Calculated properties

formula, symmetry, case, method, remark, result, measured
monoclinic AgF2Na, P2_1/m, -, DFT-PBEsol, doubtful, mean electronic relative permittivity 3.364; long-wavelength refractive index (mean over directions) 1.834, -
In5SnBi3Te, P1, -, r2SCAN+D3(BJ)-ATM, -, volume 37.3 Å³/atom, -
NiSi, Pmmn, +1.12% shear strain between [001] and [010], DFT-PBEsol, without LO-TO splitting, highest zone-center phonon frequency 417 cm-1, "NiSi (Pnma): highest zone-centre phonon 398 cm⁻¹ (film, Raman scattering at room temperature)"
trigonal Mg2P2Sr, P-3m1, +1.6% [0001] uniaxial strain, DFT-PBEsol, -, "energy relative to the unstrained cell 1.587 meV/atom; uniaxial stress, positive in tension 1.432 GPa", -